DFT results

compound & space group & method & result & lab value \\
\hline
MgNi$_4$B$_2$ & P4$_2$/mnm, #136 & a learned potential, on a structure that the potential relaxed and DFT didn't & equilibrium volume V$_0$ from ML force field relaxation only (no DFT relaxation) 10.10 Å^3/atom; formation energy from a machine-learning potential on its own relaxed structure without DFT relaxation -0.209 eV atom⁻¹; MLP-predicted formation energy with respect to competing phases for a structure relaxed by the MLP only, without DFT 127 meV atom⁻¹ & - \\
P$_4$S$_3$Br$_2$ & Pmn2$_1$, #31 & r²SCAN+D4 & formation energy per atom -0.2 eV atom⁻¹ & - \\
W$_2$CoB$_2$ & Immm, #71 & r²SCAN+rVV10 & average volume per atom 10 Å^3/atom & volume 10.26 Å³/atom (diffraction) \\
SrCaF$_4$ & I4$_1$/amd, #141 & PBE & average volume per atom 15 Å^3/atom & - \\
TaBe$_2$Si$_2$ & I4/mmm, #139 & r2SCAN & volumetric mass density 6.65 g/cm3; formation energy ΔE$_{cp}$ relative to the most competing phases 522 meV atom⁻¹; crystal binding energy relative to isolated atoms 4.75 eV atom⁻¹; D(E$_F$) 0.45 per eV per atom & - \\
Li$_4$YF$_7$ & F$\bar{4}$3m, #216 & PBE & volumetric mass density 2.48 g/cm3; formation energy ΔE$_{cp}$ relative to the most competing phases 13 meV atom⁻¹; crystal binding energy relative to isolated atoms 4.90 eV atom⁻¹ & - \\
Ni$_3$OsO$_6$ & R3, #146 & r²SCAN+U & average volume per atom 10 Å^3/atom & - \\
Ca2PtZn & Pmc21 & r2SCAN & total magnetic moment per atom 0.0 μB/atom & - \\
NaCu$_5$S$_3$ & P6$_3$22, #182 & r2SCAN & average volume per atom 16 Å^3/atom & - \\
V$_2$O$_5$ & C222$_1$, #20 & r2SCAN & theoretical bandgap energy 1.0 eV & V2O5 (orthorhombic layered (Pmmn)): optical gap 2.3 eV (single crystal, 300 K, transmission EELS) \\
Ta3Os3SiB2 & P-62m & r2SCAN & formation energy per atom -0.6 eV atom⁻¹ & - \\
NaLiSe & Pnma & HSE06 & theoretical bandgap energy 3.5 eV & - \\
Li$_2$CuTiO$_4$ & I$\bar{4}$m2, #119 & r2SCAN & total magnetic moment per atom 0.0 μB/atom & - \\
LuPuO$_4$ & P4/mmm, #123 & r2SCAN & theoretical smallest direct gap 0.54 eV & - \\
Ce$_2$Lu$_2$O$_7$ & P$\bar{4}$m2, #115 & r2SCAN & total magnetic moment per atom 0.0 μB/atom & - \\
Y$_2$Be$_2$O$_5$ & Cc, #9 & r2SCAN & volumetric mass density 4.99 g/cm3; crystal binding energy relative to isolated atoms 6.74 eV atom⁻¹ & - \\
Li$_2$Fe$_5$S$_8$ & P2, #3 & r²SCAN+rVV10 & average volume per atom 20 Å^3/atom & - \\
RuK₂SbO₆ & R3, No. 146 & r2SCAN & volumetric mass density 4.39 g/cm3; formation energy ΔE$_{cp}$ relative to the most competing phases 34 meV atom⁻¹; crystal binding energy relative to isolated atoms 4.32 eV atom⁻¹ & - \\
quadruple perovskite Cu$_3$CdMn$_4$O$_{12}$ & - & r2SCAN & volumetric mass density 6.41 g/cm3; formation energy ΔE$_{cp}$ relative to the most competing phases 23 meV atom⁻¹; crystal binding energy relative to isolated atoms 4.55 eV atom⁻¹ & - \\
InS & R$\bar{3}$m, #166 & r²SCAN+rVV10 & total magnetic moment per atom 0.0 μB/atom & - \\
CsW$_2$O$_6$ & Imma, #74 & r²SCAN+U & volumetric mass density 7.14 g/cm3; formation energy ΔE$_{cp}$ relative to the most competing phases -2 meV atom⁻¹ & - \\
AuIn$_2$ & I4/mmm, #139 & r2SCAN & total magnetic moment per atom 0.0 μB/atom & - \\
BiMnVO$_5$ & P$\bar{1}$, #2 & PBEsol & formation energy per atom -1.8 eV atom⁻¹ & - \\
Cs$_2$ZrO$_3$ & Cmcm, #63 & G0W0 with spin-orbit coupling & theoretical bandgap energy 6.1 eV & - \\
Li$_5$Fe$_3$O$_8$ & C2, #5 & r²SCAN+U & largest atomic magnetic moment 3.95 Bohr magnetons; magnetisation μ$_{0M}$ 0.25 T; FM stabilisation energy against the most favourable competing order -22 meV per magnetic atom & - \\
MnV(BO$_3$)$_2$ & P$\bar{1}$, #2 & r²SCAN+U & volumetric mass density 3.97 g/cm3; formation energy ΔE$_{cp}$ relative to the most competing phases 29 meV atom⁻¹ & - \\
TlBaBr$_3$ & Pnma, #62 & r²SCAN+rVV10 & total magnetic moment per atom 0.0 μB/atom & - \\
UNTe & P4/nmm & r²SCAN+rVV10 & largest atomic magnetic moment 1.10 Bohr magnetons; magnetisation μ$_{0M}$ 0.19 T; abs(P(E$_F$)) 88 %; FM stabilisation energy against the most favourable competing order 22 meV per magnetic atom & - \\
antiperovskite Mn4N & Pm-3m & r2SCAN & largest atomic magnetic moment 4.25 Bohr magnetons; magnetisation μ$_{0M}$ 1.08 T; abs(P(E$_F$)) 19 %; FM stabilisation energy against the most favourable competing order -172 meV per magnetic atom & ordered moment 3.9 μB (for Mn, corner Mn site), saturation magnetisation 0.23 T (cubic, 298 K) \\
FeWO$_4$ & Pc, #7 & r²SCAN+U & volumetric mass density 6.67 g/cm3; formation energy ΔE$_{cp}$ relative to the most competing phases 66 meV atom⁻¹ & FeWO4 (ferberite, P2/c): density 7.51 g/cm³ (natural mineral) \\
Li$_4$Ti$_3$Cl$_8$ & R3m, #160 & r2SCAN & volumetric mass density 2.82 g/cm3; formation energy ΔE$_{cp}$ relative to the most competing phases 181 meV atom⁻¹; crystal binding energy relative to isolated atoms 3.70 eV atom⁻¹ & - \\
Na$_3$GaGeO$_5$ & P2$_1$2$_1$2$_1$, #19 & r²SCANh & theoretical smallest direct gap 4.35 eV; volumetric mass density 3.60 g/cm3; formation energy ΔE$_{cp}$ relative to the most competing phases 9 meV atom⁻¹ & - \\